First-principles data

Within r²SCAN, ordered NbAs0.25P0.75 [C2, No. 5] ((001) biaxial strain, ε = -1.5%) is found to have a density of states within about 0.2 eV of the Fermi level of 0.097 states/eV per atom, an energy relative to the unstrained cell of 10.19 meV/atom and a mean in-plane stress, positive in tension of -6.906 GPa.

Within r²SCAN, ordered CaAuAs0.25P0.75 [Fmm2, No. 42] is found to have a mean distance from P to its 3 nearest neighbours of 2.423 Å.

Within SevenNet-0 (machine-learned potential), B19 WIr [Pmma] (-2.25% biaxial strain in the (010) plane) is found to have a volume of 15.0 Å³/atom. In experiments on unstrained WIr (Pmma), the volume is 14.78 Å³/atom (diffraction).

AlFS [P4/nmm, No. 129] was studied in r²SCAN, where its volume equals 13.8 Å³/atom.